DFT results

| Compound | Symmetry | System | expt. | Functional | Remark | Ionization potential (IP) [eV] |
|---|---|---|---|---|---|---|
| cadmium sulfide | No. 194 | (10-10)-oriented surface, film thickness 9.9 Å | CdS (P63mc): ionisation energy 7.21 eV | HSE06@PBE | - | 6.2 |
| Ti2N2O | Cmc21 | (010) surface, 12.0 Å film | - | PBEsol | - | 4.6 |
| CdHg4ZnSe6 | No. 8 | (0 1 0)-oriented surface, film thickness 6.4 Å | - | PBEsol | - | 5.5 |
| chalcopyrite ZnSnP2 | I-42d | (110) surface, 4.0 Å film | ZnSnP2 (I-42d): ionisation energy 5.2 eV | rev-vdW-DF2 | - | 5.5 |
| zinc blende Si0.5Ge0.5 | - | (1 1 0)-oriented surface, H-terminated 5.9 Å slab | - | LDA | - | 4.8 |
| GaBP2 | R3m | (11-20) surface, 5.2 Å film | - | LDA | - | 4.7 |
| ordered HfSe0.75S1.25 | No. 8 | ultrathin sheet, layer count 1 | - | PBE+D3(BJ) | - | 5.9 |
| In2SeS | R3m | sheet, 2 layers | - | PBE+D3(BJ) | doubtful | 6.0 |
| beta-germanium nitride | - | (0001)-oriented surface, film thickness 4.6 Å | - | HSE06@PBE | - | 6.9 |
| WMoS2Te2 | Cm | sheet, 1 layer | - | LDA | - | 5.3 |
| zircon-type thorium silicate | - | (1 1 0)-oriented surface, film thickness 7.6 Å | - | PBEsol | - | 7.0 |
| WSeTe | - | neutral vacancy on the selenium sublattice in a sheet, supercell of 36 atoms | - | revPBE | doubtful | 5.3 |
| BiSc3Se2Te3S | - | sheet | - | HSE06 | doubtful | 6.3 |
| Ge7Si | C2/m | (110) surface, 13.0 Å film, hydrogen-capped | - | PBEsol | - | 4.4 |
| AlInGa4Se6 | - | sheet | - | PBE+D3 | doubtful | 5.8 |
| θ-Al2O3 | C2/m | (110) surface, 8.6 Å film | - | PBE+D3(BJ) | - | 6.4 |
| beta-silicon nitride | - | (0001)-oriented surface, film thickness 4.4 Å | - | optB88-vdW | - | 6.0 |
| ordered Cd0.5Zn0.5Cl2 | No. 12 | ultrathin sheet, number of layers: 2 | - | PBE+D3(BJ) | - | 7.8 |
| indium(III) bromide | No. 12 | ultrathin sheet, layer count 1 | - | LDA | - | 7.1 |
| tin dioxide | No. 154 | (0001)-oriented surface, film thickness 8.5 Å | SnO2 (P42/mnm): ionisation energy 8.6 eV | PBE | - | 7.5 |
| silver chloride | No. 186 | (10-10)-oriented surface, film thickness 10.9 Å | AgCl (Fm-3m): ionisation energy 6 eV (photoemission threshold) | HSE06@PBE | - | 7.5 |
| HgPbSTe | R3m | (11-20) surface, 4.8 Å film | - | PBEsol | - | 5.2 |
| InGaAlAs3 | - | thin film exposing the (010) face, ~10 Å thick ({100} of the parent tetragonal lattice), outermost As replaced by P | - | PBE | - | 5.1 |
| ordered HfS0.5Se1.5 | No. 12 | ultrathin sheet, number of layers: 2 | - | optB88-vdW | - | 5.9 |
| ordered GeS0.5Se0.5 | No. 26 | ultrathin sheet, layer count 1 | GeS0.5Se0.5 (alloy, Pnma): ionisation energy 5.6 eV (XPS) | rev-vdW-DF2 | - | 4.8 |
| ordered Ge0.5Si0.5O2 | No. 4 | (0 0 1)-oriented surface, film thickness 7.1 Å | - | PBE | - | 8.1 |
| 3R-molybdenum disulfide | No. 160 | ultrathin sheet, number of layers: 3 | MoS2 (2H monolayer, P63/mmc): ionisation energy 6.02 eV (monolayer, UPS) | optB88-vdW | doubtful | 5.5 |
| KMgAs | No. 129 | (1 0 0)-oriented surface, film thickness 9.2 Å | - | PBE | - | 3.5 |
| Sb2Se2Te | - | bismuth-for-tellurium substitution in a sheet, 1 of 7 replaced | - | HSE06 | doubtful: the k-points may have missed a band edge, or a crossing of bands | 5.8 |
| ordered Ga0.75Al0.25As | No. 156 | (11-20)-oriented surface, film thickness 4.0 Å | - | HSE06+D3(BJ) | - | 6.0 |
| β-silicon carbide | - | (1 1 0)-oriented surface, H-terminated 20.1 Å slab | - | HSE06@PBE | - | 5.6 |
| LiBaBi | No. 189 | (10-10)-oriented surface, film thickness 14.5 Å | - | PBEsol | - | 2.7 |